First-principles data

cadmium peroxide (CdO2) (No. 205), in the unit cell of MgO2 by HSE06 -> computed energy band gap 3.9 eV
wurtzite CdSe (P63mc), -1.5% biaxial strain in the (11-20) plane, other dimensions held by DD-RSH-CAM -> computed energy band gap 1.8 eV [observed: unstrained CdSe (α, P63mc): band gap 1.74 eV (298 K)]
InVO4 (Cmcm) by evGW0@r2SCAN -> computed energy band gap 6.0 eV
Rb2Na2MgZn3As4 (Fmm2), at 1.5 GPa by rev-vdW-DF2 -> computed energy band gap 0.2 eV
SbInSe2Te (No. 8) by HSE12 -> computed energy band gap 0.5 eV
Mo5Ru3 (Cmmm) by HSE06 -> computed energy band gap 0.0 eV
indium(II) telluride (InTe) (No. 8) by HSE06+D3 -> computed energy band gap 1.0 eV [observed: InTe (tetragonal TlSe-type, I4/mcm): band gap 0.4 eV (77 K, scanning tunnelling spectroscopy)]
Mg2Zn3S5 (Imm2) by M08-SO -> computed energy band gap 5.3 eV
intermetallic CaNi3Al2 (No. 191), 4 GPa by HSE06 -> computed energy band gap 0.0 eV
Zr3SiO (No. 63) by HSE06 -> computed energy band gap 0.0 eV
ordered Hg0.75Zn0.25S (No. 215) by optB86b-vdW -> computed energy band gap 0.0 eV
ordered Ba0.25Sr0.5Ca0.25Te (No. 65) by HSE06 -> computed energy band gap 2.3 eV